First-principles data

## MgZnF₄ in Cmmm
HSE06@PBE results
theoretical smallest direct gap: 7.380 eV

## HZO in Pc
GW (G0W0 from PBE) results
theoretical smallest direct gap: 5.835 eV

## ZrPtSe₄ in P2/m
r2SCAN+rVV10 results
theoretical smallest direct gap: 0.807 eV

## Cd₂HfZrO₆ in R3
DFT (PBEsol) results
theoretical smallest direct gap: 2.461 eV

## rock-salt cadmium sulphide
DFT (r2SCAN) results
theoretical smallest direct gap: 2.241 eV
lab value: CdS (P63mc): band gap = 2.5 eV

## Al₂NP in P6̄m2
PBE0 results
theoretical smallest direct gap: 2.488 eV

## Zn₂SSe in P3m1
HSE06@PBE results
theoretical smallest direct gap: 2.504 eV

## TiSi₂N₄ in Cc
DFT (PBEsol) results
theoretical smallest direct gap: 1.757 eV

## In₂GaAlO₆ in R3
DFT (PBEsol) results
theoretical smallest direct gap: 2.148 eV

## tin(II) sulfide, free-standing 2D crystal, uniaxially strained by +1.6% along a shortest lattice vector
hybrid DFT (HSE06) results
remark: doubtful: the k-points may have missed a band edge, or a crossing of bands
theoretical smallest direct gap: 1.898 eV

## MgSn₂O₅ in Cmcm, in the MgBi₂O₅ lattice
PW91 results
theoretical smallest direct gap: 0.484 eV

## MgCdTe₂ in R3m, under biaxial strain of -3% in the (0001) plane, other dimensions fixed
GLLB-SC results
theoretical smallest direct gap: 2.615 eV

## ZnSO4 in F-43m, at 1.5 GPa
HSE06@PBE results
theoretical smallest direct gap: 6.631 eV

## ZrSiC₂ in P3m1, under biaxial strain of +1.6% in the (0001) plane, other dimensions fixed
DFT-LDA results
theoretical smallest direct gap: 0.950 eV

## InAlSb2 in Pmn21
PW91 results
theoretical smallest direct gap: 0.473 eV

## anatase-type ZrO2 in I41/amd, -0.5% uniaxial strain along [001]
DFT (PBEsol) results
theoretical smallest direct gap: 4.083 eV
lab value: unstrained ZrO2 (monoclinic, P21/c): smallest direct gap = 5.3 eV (electron energy loss spectroscopy)

## boron arsenide in P6₃/mmc
r2SCAN+rVV10 results
remark: doubtful: the gap is so narrow that the bands may be crossed or inverted
theoretical smallest direct gap: 0.195 eV
lab value: BAs (F-43m): smallest direct gap = 4.12 eV (298 K, ellipsometry)

## BaHfN₂ in R3m, (0001) in-plane biaxial strain of +2.4%
PW91 results
theoretical smallest direct gap: 2.207 eV
lab value: unstrained BaHfN2 (P4/nmm): smallest direct gap = 2.18 eV (298 K, diffuse reflectance)

## RbAgCl₂ in P4/mmm
HSE06@PBE results
theoretical smallest direct gap: 3.784 eV

## rock-salt rubidium bromide in Fm3̄m
GW (G0W0 from PBE) results
theoretical smallest direct gap: 6.631 eV
lab value: band gap = 7.4 eV (rocksalt)

## BST50 in Fm3̄m, (111) in-plane biaxial strain of +1%
DFT (PBE) results
theoretical smallest direct gap: 1.671 eV
lab value: BaSrTi2O6 (alloy, Pm-3m): smallest direct gap = 3.96 eV (film, optical transmittance)

## 6H-silicon carbide
hybrid DFT (HSE06) results
theoretical smallest direct gap: 4.172 eV
lab value: SiC (cubic, F-43m): smallest direct gap = 6.0 eV (300 K)

## niobium(V) oxide in Pmmn, uniaxial [001] strain of -1%
HSE06@PBE results
theoretical smallest direct gap: 4.710 eV
lab value: unstrained Nb2O5 (orthorhombic, Pbam): band gap = 3.5 eV

## c-hafnia
DFT (PBE) results
theoretical smallest direct gap: 3.845 eV
lab value: HfO2 (phase not stated): smallest direct gap = 5.9 eV

## TiZrO4 in R-3m, at 10 GPa
TPSS results
theoretical smallest direct gap: 1.952 eV
lab value: TiZrO4 (alloy, Pbcn) at ambient pressure: band gap = 3.65 eV (diffuse reflectance at room temperature)

## GeSi₂O₆ in C2, uniaxial [010] strain of +0.5%
DFT (PBE) results
theoretical smallest direct gap: 4.751 eV

## InAlMgO4 in R3m, +3% shear strain between [11-20] and [0001]
DFT-LDA results
theoretical smallest direct gap: 2.897 eV

## Sn₃GeSi₃ in Cm, shear strain of +0.75% between the [001] and [010] directions
DFT (r2SCAN) results
remark: doubtful: the gap is so narrow that the bands may be crossed or inverted
theoretical smallest direct gap: 0.337 eV

## niningerite (magnesium sulphide), under biaxial strain of +2% in the (001) plane, other dimensions fixed
GW (G0W0 from PBEsol) results
theoretical smallest direct gap: 4.824 eV

## Si₇Ge in P4̄3m
HSE06@PBE results
theoretical smallest direct gap: 0.947 eV

## galena (lead(II) sulfide) in Fm3̄m
DFT (r2SCAN) results
theoretical smallest direct gap: 0.701 eV
lab value: smallest direct gap = 0.41 eV (rocksalt, 300 K)

## magnesium cobaltite in Pmmn, (100) in-plane biaxial strain of -3.6%
r2SCANh results
theoretical smallest direct gap: 2.845 eV